Computed values

Calculations on PbTeI6 (R3) with rev-vdW-DF2 yield an average volume per atom of 42.1 Å³/atom.
With r²SCAN+rVV10, we obtain for LuWSe2Br3 (P-3) an average volume per atom of 27.1 Å³/atom.
With GGA-PBEsol, we obtain for the potassium copper selenide KCu3Se3 (Pm-3n) an average volume per atom of 21.6 Å³/atom.
Calculations on GeH3Cl (Cmc21) with rev-vdW-DF2 yield an average volume per atom of 16.1 Å³/atom.
Calculations on intermetallic Sc2Ir3AgCd2 (P4/mmm) with r²SCAN yield an average volume per atom of 17.1 Å³/atom.
With r²SCAN+rVV10, we obtain for intermetallic RbMgBi (P4/nmm) an average volume per atom of 35.2 Å³/atom.
Calculations on calcite LuBO3 with r²SCAN yield an average volume per atom of 11.3 Å³/atom. Experimentally, it has a volume of 11.31 Å³/atom (diffraction).
With r²SCAN, we obtain for intermetallic Lu2RhIr (P4/mmm) an average volume per atom of 18.5 Å³/atom.
Calculations on intermetallic Pd5Ga3 (Cmmm) with r²SCAN yield an average volume per atom of 14.6 Å³/atom. In the lab, Pd5Ga3 (Pbam) shows a volume of 14.35 Å³/atom (diffraction).
Calculations on the potassium beryllium chloride KBeCl3 (R3m) with HSE yield an average volume per atom of 29.4 Å³/atom.
Calculations on CsNaRhH5 (Ama2) with r²SCAN yield an average volume per atom of 18.0 Å³/atom.
With r²SCAN, we obtain for the yttrium iridium silicide YIr2Si2 (I4/mmm) an average volume per atom of 16.4 Å³/atom. Measurements on YIr2Si2 (P4/nmm) find a volume of 16.12 Å³/atom (293 K, diffraction).
With r²SCAN+rVV10, we obtain for Cs2PoSe3 (Cm) an average volume per atom of 41.7 Å³/atom.
With r²SCAN, we obtain for intermetallic MgCuAl (Cmcm) an average volume per atom of 15.5 Å³/atom.
Calculations on Cd2GeTe4 (I-42m) with r²SCAN+rVV10 yield an average volume per atom of 34.4 Å³/atom.
Calculations on BaCaNCl (P21/m) (spin polarization neglected) with r²SCAN+rVV10 yield an average volume per atom of 22.9 Å³/atom.